{"formula": "Nb2Ni", "sg": "I4/mcm, no. 140", "xc": "r²SCAN+rVV10", "density of states N(E) averaged over approximately EF ± 0.2 eV [states/eV per atom]": 1.109}
{"formula": "Pd2CuSn", "sg": "P4/mmm, no. 123", "case": "at a pressure of 4 GPa", "xc": "optB86b-vdW", "density of states N(E) averaged over approximately EF ± 0.2 eV [states/eV per atom]": 0.393, "average Fermi velocity [10⁵ m/s]": 6.905}
{"formula": "TiPdSi", "sg": "P4/nmm", "xc": "TPSS", "density of states N(E) averaged over approximately EF ± 0.2 eV [states/eV per atom]": 0.821}
{"formula": "Mo4VCo5", "sg": "P4/mmm, no. 123", "case": "at the lattice parameters of Nb4VCo5", "xc": "PBEsol", "density of states N(E) averaged over approximately EF ± 0.2 eV [states/eV per atom]": 0.981, "spin polarization near the Fermi level [%]": 20.51}
{"formula": "PbHg2ZnTe4", "sg": "R3m, no. 160", "xc": "optPBE-vdW", "density of states N(E) averaged over approximately EF ± 0.2 eV [states/eV per atom]": 0.389}
{"formula": "BaCu2P2", "sg": "I4/mmm, no. 139", "case": "(100) biaxial strain, ε = +3.6%", "xc": "v2-sregTM", "density of states N(E) averaged over approximately EF ± 0.2 eV [states/eV per atom]": 0.540}
{"formula": "Re3Se2Te4", "sg": "P-6m2, no. 187", "xc": "v2-sregTM", "density of states N(E) averaged over approximately EF ± 0.2 eV [states/eV per atom]": 0.668, "spin polarization near the Fermi level [%]": 46.50, "largest local magnetic moment (spin contribution) [μB]": 0.825}
{"formula": "NbAl2", "sg": "P6422", "case": "on the lattice of WAl2", "xc": "r²SCAN+SOC", "density of states N(E) averaged over approximately EF ± 0.2 eV [states/eV per atom]": 0.707}
{"formula": "WMo5Al2", "sg": "P-4m2, no. 115", "xc": "r²SCAN", "density of states N(E) averaged over approximately EF ± 0.2 eV [states/eV per atom]": 0.439}
{"formula": "BaLaFeTaO6", "sg": "I-4", "case": "-2.4% uniaxial strain along [100], other dimensions held", "xc": "r²SCAN-L", "density of states N(E) averaged over approximately EF ± 0.2 eV [states/eV per atom]": 0.148, "spin polarization near the Fermi level [%]": -100, "largest local magnetic moment (spin contribution) [μB]": 3.548}
{"formula": "Au2Sb3", "sg": "P63/mmc, no. 194", "case": "at the lattice parameters of Au2Bi3", "xc": "mBEEF", "density of states N(E) averaged over approximately EF ± 0.2 eV [states/eV per atom]": 0.508}
{"formula": "MnCoGe", "sg": "P63/mmc, no. 194", "case": "-2.25% uniaxial deformation along [11-20], cell otherwise fixed", "xc": "PBEsol", "density of states N(E) averaged over approximately EF ± 0.2 eV [states/eV per atom]": 0.804, "spin polarization near the Fermi level [%]": -14.26, "largest local magnetic moment (spin contribution) [μB]": 2.389, "E(ε) − E(0) [meV per atom]": 6.732, "σ_uniaxial (tensile > 0) [GPa]": -8.358, "experiment": "MnCoGe (hexagonal Ni2In-type, P63/mmc): ordered moment = 2.4 μB (for Mn, NMR)"}
{"formula": "Ag5Al2", "sg": "P-1, no. 2", "xc": "PBEsol", "density of states N(E) averaged over approximately EF ± 0.2 eV [states/eV per atom]": 0.264}
{"formula": "Sr2SnP2", "sg": "Immm, no. 71", "xc": "HSE06", "density of states N(E) averaged over approximately EF ± 0.2 eV [states/eV per atom]": 0.218}
{"formula": "Fe2OsB3", "sg": "R32", "xc": "LDA", "density of states N(E) averaged over approximately EF ± 0.2 eV [states/eV per atom]": 0.402}
{"formula": "Ag4In2SnSb", "sg": "Pm, no. 6", "xc": "r²SCAN", "density of states N(E) averaged over approximately EF ± 0.2 eV [states/eV per atom]": 0.361}
{"formula": "CoPtNiSi6", "sg": "P3m1, no. 156", "xc": "PBEsol", "density of states N(E) averaged over approximately EF ± 0.2 eV [states/eV per atom]": 0.189}
{"formula": "Zr6CO2", "sg": "P-31m, no. 162", "case": "at the lattice parameters of Ti6CO2", "xc": "mBEEF", "density of states N(E) averaged over approximately EF ± 0.2 eV [states/eV per atom]": 0.763}
{"formula": "BaLa2Ir", "sg": "R-3m, no. 166", "case": "(0001) biaxial strain, ε = -0.5%", "xc": "PBEsol", "density of states N(E) averaged over approximately EF ± 0.2 eV [states/eV per atom]": 0.917, "E(ε) − E(0) [meV per atom]": 0.325, "average in-plane stress (σxx + σyy)/2 (tensile > 0) [GPa]": -0.311}
{"formula": "LuPt5", "sg": "P6/mmm, no. 191", "xc": "WC", "density of states N(E) averaged over approximately EF ± 0.2 eV [states/eV per atom]": 0.727}
{"formula": "Ta3W3Cr2", "sg": "Immm, no. 71", "xc": "PBEsol", "density of states N(E) averaged over approximately EF ± 0.2 eV [states/eV per atom]": 0.546, "G_Hill [GPa]": 109.6, "Young's modulus E in the Hill approximation [GPa]": 288.3, "Poisson's ratio (Voigt–Reuss–Hill average)": 0.315, "vL (polycrystal) [km/s]": 5.003, "S-wave velocity of the polycrystalline material [km/s]": 2.598}
{"formula": "Zr3TiO", "sg": "Pm-3m", "xc": "PBEsol", "density of states N(E) averaged over approximately EF ± 0.2 eV [states/eV per atom]": 0.840}
{"formula": "Sr4CaZn", "sg": "P4/mmm", "case": "-3.6% biaxial strain in the (001) plane", "xc": "AM05", "density of states N(E) averaged over approximately EF ± 0.2 eV [states/eV per atom]": 0.828}
{"formula": "LaNiO2", "sg": "P4/mmm, no. 123", "xc": "HISS", "density of states N(E) averaged over approximately EF ± 0.2 eV [states/eV per atom]": 0.040, "spin polarization near the Fermi level [%]": 73.18}